DFT results

Within DFT (r2SCAN), hexagonal Ti2Ni3Be in #194 is found to have a volumetric mass density of 6.58 g/cm3, a signed distance to the hull of all other phases (positive above) of 28 meV atom⁻¹, an E_coh per atom of 4.93 eV atom⁻¹ and a DOS(EF) of 0.97 per eV per atom.
Within the RPA on the spins' coupling (on r2SCAN+U's orbitals), triclinic Ba2Ag2VF12 in #2 is found to have a RPA energy difference ΔE = E(AFM) − E(FM) of -10 meV per magnetic atom and a RPA cation–anion–cation exchange constant of -7.8 meV.
tetragonal Sr4Zr3O10 in #139 was studied in DFT (r2SCAN), where its ΔEf equals -3.48 eV atom⁻¹.
Within hybrid DFT (HSE06), LiAgF2 in R-3m is found to have a calculated minimum direct band gap of 4.99 eV.
V2MnNi in Fm-3m was studied in DFT (r2SCAN), where its ΔEf equals -0.07 eV atom⁻¹.
Experimentally, KAlH4 (I41/a) has a volume of 15.62 Å³/atom (diffraction). Within DFT (r2SCAN), tetragonal potassium tetrahydroaluminate in #123 is found to have an atomic volume of 11.8 Å3/atom.
double perovskite Ba2YSbO6 in Fm-3m was studied in G0W0 with spin-orbit coupling, where its calculated VBM–CBM gap equals 6.34 eV.
rhombohedral In3CrF6 in #148 was studied in r2SCAN+U, where its ΔEf equals -2.33 eV atom⁻¹.
monoclinic CaY2Te4 in #10 was studied in evGW0 from r2SCAN, where its lowest direct quasiparticle bandgap at the evGW₀ level equals 2.05 eV.
RbAg2Br3 in Cmcm was studied in G0W0 from HSE06, where its minimum direct G0W0 band gap (HSE06 starting point) equals 4.31 eV and its difference between the lowest direct and fundamental band gaps (E_dir − Eg) from G₀W₀ on top of HSE06 equals 0.00 eV.
orthorhombic YZrCo6B4 in #47 was studied in DFT (r2SCAN), where its shear modulus μ equals 148 GPa and its Young's modulus E equals 365 GPa.
Within hybrid DFT (HSE06), trigonal calcium sulfhydrate in #164 is found to have a calculated VBM–CBM gap of 4.68 eV.
Within DFT (r2SCAN), tetragonal ThFeSi3 in #107 is found to have a shear modulus μ of 79.3 GPa and a Young's modulus E of 199 GPa.
Within DFT (r2SCAN), tetragonal Hf2NbTe2 in #139 is found to have an Allen-Dynes logarithmic average frequency ωln calculated with the r2SCAN functional of 13.4 meV, a r2SCAN London penetration depth λL in the clean limit of 66 nm, a ξ0 (clean limit, r2SCAN) of 3383 nm and a λep⟨(ħω)²⟩ with the r²SCAN functional of 97 meV².
tetragonal Al2SiTe in #122 was studied in hybrid DFT (HSE06), where its net magnetization equals 0.00 μB per atom.
Within DFT (r2SCAN), quadruple perovskite YCu3Fe4O12 in Im-3 is found to have a net magnetization of 0.70 μB per atom.
Within AFQMC on cohesion (with the RPA's size correction), cubic Cs2KAsF6 in #225 is found to have a cohesive energy from auxiliary-field quantum Monte Carlo of 3.745 eV atom⁻¹ and a relative correlation contribution to the cohesive energy of 40 %.
Within r2SCAN+rVV10, rhombohedral KNa2YI6 in #146 is found to have a volumetric mass density of 3.85 g/cm3, a signed distance to the hull of all other phases (positive above) of 29 meV atom⁻¹ and an E_coh per atom of 3.18 eV atom⁻¹.
A (116) slab of tetragonal CuHgTe2 in #122 was studied in DFT (r2SCAN), where its specific surface energy equals 0.28 J/m².
In experiments on CoF2 (P42/mnm), the density is 4.43 g/cm³. tetragonal cobaltous fluoride in #136 was studied in hybrid DFT (HSE06), where its calculated minimum direct band gap equals 5.05 eV, its volumetric mass density equals 4.55 g/cm3 and its signed distance to the hull of all other phases (positive above) equals -429 meV atom⁻¹.
Within hybrid DFT (HSE06), monoclinic KBiO2 in #15 is found to have a calculated minimum direct band gap of 2.71 eV.
tetragonal FeIrO4 in #109 was studied in r2SCAN+U, where its maximum on-site magnetic moment equals 3.89 Bohr magnetons, its magnetization equals 0.00 T, its absolute DOS spin polarization at EF equals 0.00 % and its energy by which FM order is favored over the best competing order equals -44 meV per magnetic atom.
Within r2SCAN+rVV10, monoclinic SnI2Br2 in #15 is found to have a bulk elastic modulus of 8 GPa.
Within DFT (r2SCAN), Y4NiMn3O12 in P-1 is found to have a shear modulus μ of 80 GPa and a Young's modulus E of 211 GPa.